Calculated properties

PuRh$_3$ (Pm-3m), +2.4% isotropic strain within the (111) plane; r2SCAN meta-GGA (remark: without LO-TO splitting); highest optical phonon frequency at Γ 178 cm-1
Cs2UO4 (I4/mmm), +2.25% biaxial strain in the (001) plane, other dimensions held; DFT (PBEsol); strain energy per atom 9.809 meV atom⁻¹; direction-averaged in-plane stress σ$_{ip}$ (positive for tension) 3.246 GPa
PbMgSnS$_3$ (P3m1); N12-SX; theoretical smallest valence-to-conduction band gap at the same k-point 1.038 eV
YAuSi (P6$_3$/mmc); DFT-LDA; V/N 20 Å³ per atom [measured: YAuSi (P63mc): volume 20.03 Å³/atom (diffraction)]
C$_9$H$_5$N (P-1), under an applied pressure of 3 GPa; r2SCAN+D4 (remark: doubtful); effective mass of electrons 1.80 mₑ
Ru2NiAl (Fm-3m); DFT-LDA; electronic density of states near the Fermi level (within about 0.2 eV) 1.145 states/eV per atom; average Fermi velocity 2.745 10⁵ m/s
Na$_4$GaBr$_5$ (C2/m); PET-OMat-S (machine-learned potential); min. optical phonon freq. at Γ (imag. as negative) 45.94 cm-1
PtAg$_3$ (I4/mmm); DFT (PBEsol); B$_0$ 153 GPa